crystal & symmetry & system & method & remark & result & experiment \\
\hline
SrLaPt₂P₂ & P3̄m1 & -2% biaxial strain parallel to (0001) & r2SCAN & - & lattice constant a 4.087 Å; unit-cell parameter c 8.749 Å; density 8.902 g/cm³; average nearest-neighbor distance 2.642 Å; d_min(Sr–first shell) 3.252 Å; distance from strontium to the furthest atom in its first coordination sphere 3.276 Å & - \\
Cs₂HfF₄Cl₂ & C2/m & - & r2SCAN & - & V/N 25.0 Å3/atom & - \\
ScAs3Se4Te2 & Cm & - & r²SCAN+D3(BJ) & - & effective mass of electrons 0.28 m_e & - \\
Sn₂S₃Se & P3m1 & +2% biaxial strain parallel to (0001) & r²SCAN+rVV10 & - & hole effective mass (harmonic mean over directions) 1.014 m_e & - \\
K3TaSeTe3 & R3m & - & HSE06 & - & calculated Eg (direct) 2.065 eV; hole effective mass (harmonic mean over directions) 0.705 m_e & - \\
chalcopyrite AgAlS2 & I-42d & +3% shear strain between [110] and [001] & PBEsol & - & hole effective mass (harmonic mean over directions) 0.695 m_e; E_strained − E_unstrained 1.481 meV per atom; shearing stress 0.774 GPa & - \\
TaHf₇N₄ & P3m1 & - & MACE-MPA-0 (machine-learned potential) & - & V/N 15.3 Å3/atom & - \\
InGa₃P₄ & P3m1 & -3% biaxial strain parallel to (101̄0) & GFN1-xTB (tight binding) & - & V/N 22.3 Å3/atom & - \\
Fe₄PtPd₂Ni₃ & P4mm & - & PBEsol & - & polycrystalline shear wave velocity 2.897 km/s; Debye temperature ΘD from the average sound velocity 419.1 K & - \\
NbPdSi & Pnma & +2% [100] uniaxial strain & HSE06 & - & electronic DOS in a window of about ±0.4 eV centered on the Fermi energy 0.415 states/eV per atom; E_strained − E_unstrained 3.412 meV per atom; uniaxial stress (tension positive) 3.695 GPa & - \\
Ca₂CoPt₃ & C2/m & - & HISS & - & electronic DOS in a window of about ±0.4 eV centered on the Fermi energy 0.361 states/eV per atom; largest local spin magnetic moment μ_spin 2.012 Bohr magnetons & - \\
Ca₄Ag₃Ge & R3̄m & +1.6% [112̄0] uniaxial strain & SevenNet-l3i5 (machine-learned potential) & - & E_strained − E_unstrained 0.987 meV per atom; uniaxial stress (tension positive) 0.777 GPa & - \\
Hg₂SnSiAs₄ & Aem2 & - & r2SCAN & doubtful: it includes the strain energy of another functional's geometry & ΔEf 0.01 eV per atom & - \\
Cu₆ZnO₈ & Fm3̄m & - & LDA & - & calculated bandgap 0.00 eV & - \\
Ga₄AlPN₆ & R3 & - & LDA & - & calculated bandgap 1.65 eV & - \\
AgPO₃ & R3̄ & - & r2SCAN & - & V/N 10.5 Å3/atom & AgPO3 (P21/c): volume 13.24 Å³/atom (293 K, diffraction) \\
Ba2Sc2O5 & Pbam & at 6 GPa & LDA & - & calculated Eg (direct) 2.881 eV & - \\
In₂Ga₂SSe₅ & P3̄m1 & - & PBEsol+D3 & doubtful: the average over energy may be far from the value at the Fermi level itself, and can even change the other way & electronic DOS in a window of about ±0.2 eV centered on the Fermi energy 0.375 states/eV per atom & - \\
Hf2Ir2Co2InGa & P-4m2 & - & PBEsol & - & V/N 15.3 Å3/atom & - \\
MgGeO₃ & P2₁/m & uniaxial [010] strain of +3%, laterally clamped & HSE06+D3 & - & average nearest-neighbor distance 1.794 Å; d_min(Ge–first shell) 1.720 Å; distance from germanium to the furthest atom in its first coordination sphere 1.792 Å & - \\
1T-TiSe₂ & - & - & RPA@r²SCAN & - & relative energy E_rel (reference: R3̄m structure) -4.69 meV per atom & - \\
SrHOCl & P6₃mc & under biaxial strain of +2.25% in the (112̄0) plane, other dimensions fixed & HSE06 & - & effective mass of electrons 0.42 m_e & - \\
HfMoSn2S8 & C2/m & +1.6% biaxial strain in the (001) plane & r2SCAN & - & V/N 23.6 Å3/atom & - \\
Ba₂Ir₂Al₇Ga & P2/m & - & MACE-MPA-0 (machine-learned potential) & - & lowest zone-center optical phonon frequency (negative if imaginary) 63.70 cm⁻¹ & - \\
Zr₂PdCu & P4/mmm & - & HSE06 & doubtful: it includes the strain energy of another functional's geometry & ΔEf -0.38 eV per atom & - \\
Rb₄KNaAs₂ & P6̄m2 & - & HLE17 & - & calculated Eg (direct) 0.612 eV & - \\
Nb5Pb & Cmmm & - & r2SCAN & - & lattice constant a 4.678 Å; b 13.84 Å; unit-cell parameter c 3.498 Å; density 9.851 g/cm³; average nearest-neighbor distance 2.845 Å; d_min(Pb–first shell) 2.920 Å & - \\
GaSF & P3m1 & at 2 GPa & HSE06+D3 & - & V/N 18.5 Å3/atom & - \\
CsPdO6Br & P312 & +0.75% biaxial strain in the (11-20) plane & HSE06 & - & calculated bandgap 3.23 eV & - \\
Pd₁₀SeS₇ & P1 & uniaxial [010] strain of +2%, laterally clamped & r2SCAN & - & electronic DOS in a window of about ±0.4 eV centered on the Fermi energy 0.433 states/eV per atom; E_strained − E_unstrained 3.933 meV per atom; uniaxial stress (tension positive) 3.574 GPa & - \\
Ta₂Co₃Si & P6₃/mmc & - & r2SCAN & - & V/N 12.5 Å3/atom & - \\
Hg₂SeTe & P3m1 & - & PET-OMAD-S (machine-learned potential) & - & V/N 31.7 Å3/atom & - \\